Computed values

FeMn₂F₁₀ [Pc]
functional: PBE+U
formation energy per atom: -2.6 eV per atom

ZnSiN₂ [P6̄m2]
functional: PBE+D3(BJ)
formation energy per atom: 0.4 eV per atom

ScInGa₂O₆ [P3m1], (0001) biaxial strain, ε = +1%
functional: DFT-PBEsol
cell volume per atom: 12 Å3/atom

calcite-type ScBO₃
functional: PET-OMat-S (machine-learned potential)
cell volume per atom: 10 Å3/atom
measured: volume 9.93 Å³/atom (diffraction)

Heusler FeCo₂In
functional: RPBE
magnetization M: 1.3 μB per atom

IrCoAl2 [Fm-3m], +2% uniaxial strain along [111]
functional: DFT-PBEsol
near-Fermi-level density of states (DOS, window half-width ≈ 0.2 eV): 0.393 states/eV per atom
avg. Fermi velocity vF: 3.572 10⁵ m/s
strain energy: 4.910 meV/atom
uniaxial stress (tension positive): 6.175 GPa

CrTaS₄ [Cmmm], uniaxial strain ε = +1.5% along [010]
functional: DFT-PBEsol
near-Fermi-level density of states (DOS, window half-width ≈ 0.2 eV): 0.411 states/eV per atom
electron spin polarization in an energy window around EF: 43.48 %
largest atomic spin magnetic moment: 2.419 μB
strain energy: 2.247 meV/atom
uniaxial stress (tension positive): 2.665 GPa

Sb₂Te₃, 2D slab, +3% in-plane biaxial strain
functional: DFT-PBEsol
IP: 5.1 eV

Ti₂CN [Pmm2]
functional: DFT (r2SCAN)
near-Fermi-level density of states (DOS, window half-width ≈ 0.2 eV): 0.638 states/eV per atom
avg. Fermi velocity vF: 2.537 10⁵ m/s

ZrN [P63/mmc]
functional: DFT-PBEsol
cell volume per atom: 12 Å3/atom
measured: ZrN (Fm-3m): volume 11.99 Å³/atom (diffraction)

Sc2GaN3 [P-3m1], +2.4% biaxial strain in the (0001) plane, other dimensions held
functional: DFT (r2SCAN)
CBM effective mass: 0.44 m_0

TiSiO₄ [P6̄m2], uniaxial strain ε = +1% along [112̄0]
functional: GLLB-SC
theoretical Eg: 6.3 eV